Simulation summary

crystal & symmetry & system & experiment & theory & result \\
\hline
K1 Nb1 O2 & #187 & - & - & DFT-r2SCAN & heat of formation -2.33 eV/atom \\
Ca2 Ga1 Zn1 & #26 & (011) surface plane & - & RPBE & adsorption energy of intact NH3 (RPBE) -0.64 eV \\
Be1 C1 O3 & #91 & (102) surface plane & - & band alignment in G0W0 (on r2SCAN's bands) & E_vac − E_VBM (G0W0, lowest-energy surface) 11.19 eV; G0W0 electron affinity of the most stable surface 1.00 eV \\
O3 Ti2 & #71 & - & O3 Ti2 (R-3c): volume = 10.44 Å³/atom (diffraction) & r2SCAN+U & atomic volume 11.3 A^3/atom \\
TaMoGaB2 & Pmmn & - & - & DFT-r2SCAN & atomic volume 11.5 A^3/atom \\
Cu1 Ga2 Mg1 & #123 & - & - & DFT-r2SCAN & atomic volume 15.7 A^3/atom \\
N8 P4 Pb1 Sn1 & #7 & (010) surface plane & - & r2SCAN+rVV10 & surface energy σ 1.65 J/m2 \\
As2 Co5 Ga3 & #166 & non-spin-polarized & - & r2SCAN+rVV10 & heat of formation 0.09 eV/atom \\